First-principles data

PBEsol predicts that tetragonal Ni3Fe in #139 (cell parameters taken from Ni3Sn) has a stiffness matrix element C12 of 46.14 GPa, a stiffness matrix element C13 of 77.30 GPa, a stiffness matrix element C33 of 144.7 GPa, a stiffness matrix element C44 of 88.58 GPa, a largest single-site spin moment (m_max) of 3.010 μ_B and an isotropic Poisson ratio (VRH) of 0.235. In experiments on unstrained Ni3Fe (Pm-3m), the ordered moment is 2.97 μB (for Fe, neutron diffraction).
PBEsol gives cubic VNi7 in #225 a stiffness matrix element C12 of 194.8 GPa, a stiffness matrix element C44 of 149.7 GPa, an isotropic Poisson ratio (VRH) of 0.308, a polycrystalline longitudinal elastic wave velocity vl of 6.409 km/s, a speed of sound (shear waves, polycrystal) of 3.377 km/s and an elastic Debye temperature θD of 512.3 K.
PBEsol predicts that fcc nickel has a stiffness matrix element C12 of 186.1 GPa, a stiffness matrix element C44 of 151.1 GPa, a largest single-site spin moment (m_max) of 0.676 μ_B, an isotropic Poisson ratio (VRH) of 0.295, a polycrystalline longitudinal elastic wave velocity vl of 6.356 km/s and a speed of sound (shear waves, polycrystal) of 3.426 km/s. Measurements on it find a C12 of 147 GPa (cubic, single crystal, 298 K), a C44 of 125 GPa (cubic, single crystal, 298 K), an ordered moment of 0.6 μB (for Ni, reduced to saturation at 0 K), a Poisson's ratio of 0.3 (fcc), a longitudinal speed of sound of 6040 m/s, or 6.04 km/s (298 K) and a transverse speed of sound of 3.017 km/s (fcc, polycrystal).
PBEsol gives tetragonal NbFeIr2 in #123 a stiffness matrix element C12 of 192.6 GPa, a stiffness matrix element C13 of 220.3 GPa, a stiffness matrix element C33 of 477.5 GPa, a stiffness matrix element C44 of 215.3 GPa, a largest single-site spin moment (m_max) of 1.224 μ_B and an isotropic Poisson ratio (VRH) of 0.250.
r2SCAN gives VC in P-6m2 a stiffness matrix element C12 of 157.9 GPa, a stiffness matrix element C13 of 148.6 GPa, a stiffness matrix element C33 of 728.0 GPa, a stiffness matrix element C44 of 122.2 GPa, a largest single-site spin moment (m_max) of 0.675 μ_B and an isotropic Poisson ratio (VRH) of 0.265. Experimentally, VC (Fm-3m) has a Poisson's ratio of 0.22 (298 K).
r2SCAN predicts that cubic ZrRuCoGe in #216 has a stiffness matrix element C12 of 159.8 GPa, a stiffness matrix element C44 of 74.34 GPa, a largest single-site spin moment (m_max) of 1.166 μ_B, an isotropic Poisson ratio (VRH) of 0.354, a polycrystalline longitudinal elastic wave velocity vl of 5.465 km/s and a speed of sound (shear waves, polycrystal) of 2.598 km/s.
PBEsol predicts that cubic FeIr3 in #221 has a stiffness matrix element C12 of 238.5 GPa, a stiffness matrix element C44 of 282.6 GPa, a largest single-site spin moment (m_max) of 0.769 μ_B, an isotropic Poisson ratio (VRH) of 0.230, a polycrystalline longitudinal elastic wave velocity vl of 5.849 km/s and a speed of sound (shear waves, polycrystal) of 3.464 km/s.
PBEsol gives tetragonal VCuZn2 in #123 (remark: not the ground state) a stiffness matrix element C12 of 107.6 GPa, a stiffness matrix element C13 of 111.4 GPa, a stiffness matrix element C33 of 162.0 GPa, a stiffness matrix element C44 of 103.4 GPa, a largest single-site spin moment (m_max) of 0.874 μ_B and an isotropic Poisson ratio (VRH) of 0.297.
PBEsol gives MoMnFeZn in F-43m a stiffness matrix element C12 of 204.1 GPa, a stiffness matrix element C44 of 132.5 GPa, a largest single-site spin moment (m_max) of 0.721 μ_B, an isotropic Poisson ratio (VRH) of 0.327, a polycrystalline longitudinal elastic wave velocity vl of 6.300 km/s and a speed of sound (shear waves, polycrystal) of 3.196 km/s.
r2SCAN predicts that cubic TiMn2Ga in #225 (cell parameters taken from TiRu2Ga) (remark: doubtful) has a stiffness matrix element C12 of 71.00 GPa, a stiffness matrix element C44 of 96.31 GPa, a largest single-site spin moment (m_max) of 3.153 μ_B, an isotropic Poisson ratio (VRH) of 0.229, a polycrystalline longitudinal elastic wave velocity vl of 5.024 km/s and a speed of sound (shear waves, polycrystal) of 2.979 km/s.
PBEsol gives cubic MgFeIr2 in #225 a stiffness matrix element C12 of 171.2 GPa, a stiffness matrix element C44 of 134.3 GPa, a largest single-site spin moment (m_max) of 3.089 μ_B, an isotropic Poisson ratio (VRH) of 0.297, a polycrystalline longitudinal elastic wave velocity vl of 4.989 km/s and a speed of sound (shear waves, polycrystal) of 2.680 km/s.
PBEsol predicts that cubic TiV2Mn in #225 (cell parameters taken from TiV2Mo) has a stiffness matrix element C12 of 63.99 GPa, a stiffness matrix element C44 of 18.09 GPa, a largest single-site spin moment (m_max) of 0.186 μ_B, an isotropic Poisson ratio (VRH) of 0.368, a polycrystalline longitudinal elastic wave velocity vl of 4.905 km/s and a speed of sound (shear waves, polycrystal) of 2.238 km/s.
PBEsol predicts that AlB2-type MnB2 in P6/mmm (remark: not the ground state) has a stiffness matrix element C12 of 177.9 GPa, a stiffness matrix element C13 of 139.8 GPa, a stiffness matrix element C33 of 426.4 GPa, a stiffness matrix element C44 of 151.9 GPa, a largest single-site spin moment (m_max) of 1.692 μ_B and an isotropic Poisson ratio (VRH) of 0.231. When it is measured, the ordered moment is 2.6 μB (powder, for Mn, neutron diffraction).
r2SCAN predicts that cubic MnRu2Sb in #225 has a stiffness matrix element C12 of 154.6 GPa, a stiffness matrix element C44 of 123.7 GPa, a largest single-site spin moment (m_max) of 3.837 μ_B, an isotropic Poisson ratio (VRH) of 0.284, a polycrystalline longitudinal elastic wave velocity vl of 5.816 km/s and a speed of sound (shear waves, polycrystal) of 3.196 km/s. Experimentally, MnRu2Sb (Fm-3m) has an ordered moment of 4.4 μB (for Mn, neutron diffraction).
PBEsol predicts that Heusler Co2FeGe in Fm-3m has a stiffness matrix element C12 of 190.2 GPa, a stiffness matrix element C44 of 124.2 GPa, a largest single-site spin moment (m_max) of 2.752 μ_B, an isotropic Poisson ratio (VRH) of 0.348, a polycrystalline longitudinal elastic wave velocity vl of 5.795 km/s and a speed of sound (shear waves, polycrystal) of 2.795 km/s.
r2SCAN predicts that cubic FeCo2Ga in #225 (pressurized to 6 GPa) has a stiffness matrix element C12 of 186.3 GPa, a stiffness matrix element C44 of 168.5 GPa, a largest single-site spin moment (m_max) of 2.891 μ_B, an isotropic Poisson ratio (VRH) of 0.284, a polycrystalline longitudinal elastic wave velocity vl of 6.521 km/s and a speed of sound (shear waves, polycrystal) of 3.583 km/s.
LDA gives cubic NpN2 in #225 a stiffness matrix element C12 of 156.2 GPa, a stiffness matrix element C44 of 83.08 GPa, a largest single-site spin moment (m_max) of 1.004 μ_B, an isotropic Poisson ratio (VRH) of 0.319, a polycrystalline longitudinal elastic wave velocity vl of 5.779 km/s and a speed of sound (shear waves, polycrystal) of 2.981 km/s.
r2SCAN predicts that cubic CrCu3 in #221 (cell parameters taken from CrIr3) has a stiffness matrix element C12 of 66.54 GPa, a stiffness matrix element C44 of 53.92 GPa, a largest single-site spin moment (m_max) of 3.836 μ_B, an isotropic Poisson ratio (VRH) of 0.300, a polycrystalline longitudinal elastic wave velocity vl of 4.247 km/s and a speed of sound (shear waves, polycrystal) of 2.272 km/s.
LDA predicts that FePdCu2 in I-4m2 has a stiffness matrix element C12 of 185.9 GPa, a stiffness matrix element C13 of 173.7 GPa, a stiffness matrix element C33 of 259.7 GPa, a stiffness matrix element C44 of 99.51 GPa, a largest single-site spin moment (m_max) of 2.802 μ_B and a magnetocrystalline anisotropy per atom (positive favours an easy axis over an easy plane) of -0.015 meV atom⁻¹.
BEEF-vdW predicts that cubic FeCo2Pb in #225 has a stiffness matrix element C12 of 110.7 GPa, a stiffness matrix element C44 of 58.03 GPa, a largest single-site spin moment (m_max) of 3.000 μ_B, an isotropic Poisson ratio (VRH) of 0.352, a polycrystalline longitudinal elastic wave velocity vl of 4.117 km/s and a speed of sound (shear waves, polycrystal) of 1.969 km/s.
PBEsol predicts that tetragonal FeRh2In in #123 has a stiffness matrix element C12 of 206.4 GPa, a stiffness matrix element C13 of 166.9 GPa, a stiffness matrix element C33 of 250.9 GPa, a stiffness matrix element C44 of 98.90 GPa, a largest single-site spin moment (m_max) of 3.168 μ_B and a magnetocrystalline anisotropy per atom (positive favours an easy axis over an easy plane) of -0.157 meV atom⁻¹.
PBEsol gives AlB2-type chromium diboride a stiffness matrix element C12 of 181.9 GPa, a stiffness matrix element C13 of 216.0 GPa, a stiffness matrix element C33 of 218.7 GPa, a stiffness matrix element C44 of 181.4 GPa, a largest single-site spin moment (m_max) of 0.629 μ_B and an isotropic Poisson ratio (VRH) of 0.267. Measurements on it find a C12 of 117.3 GPa (single crystal, 300 K, rectangular parallelepiped resonance), a C13 of 119.7 GPa (single crystal, 300 K, rectangular parallelepiped resonance), a C33 of 343.3 GPa (single crystal, 300 K, rectangular parallelepiped resonance), a C44 of 143.1 GPa (single crystal, 300 K, rectangular parallelepiped resonance), an ordered moment of 0.5 μB (hexagonal C32 (AlB2-type), single crystal, for Cr, neutron scattering) and a Poisson's ratio of 0.206 (single crystal, 300 K, rectangular parallelepiped resonance).